| Crystal | Symmetry | Case | Method | Calculated VBM–CBM gap [eV] | observed |
|---|---|---|---|---|---|
| BaAlSiH | P3m1 | -0.8% uniaxial strain along [0001] | GW (G0W0@PBE) | 1.0 | - |
| B2PSb | R3m | +1% biaxial strain in the (0001) plane | GW (G0W0@PBE) | 0.9 | - |
| rock-salt LiCl | Fm-3m | +3% biaxial strain in the (110) plane | HSE06@PBE | 7.4 | unstrained LiCl (Fm-3m): optical gap 8.6 eV (lowest absorption peak) |
| Cd1 Se2 Zn1 | P4̄m2, #115 | - | PBE0@PBE | 2.4 | Cd1 Se2 Zn1 (alloy, F-43m): band gap 2.1 eV (experimental value quoted from Adachi's 2009 compilation) |
| Al3 As2 In1 Sb2 | P4̄m2, #115 | - | PBE+D3(BJ) | 0.9 | - |
| geikielite (magnesium titanium trioxide) | R3̄, #148 | - | DFT-PBEsol | 3.6 | band gap 3.7 eV (298 K) |
| GaAl2N3 | P3m1 | - | DFT-HSE06 | 4.3 | GaAl2N3 (alloy, P63mc): band gap 4.87 eV (film, optical transmittance and reflectance) |
| MgTe (magnesium telluride) | F4̄3m, #216 | - | r2SCAN+SOC | 2.8 | band gap 3.4 eV (zincblende, direct, low temperature) |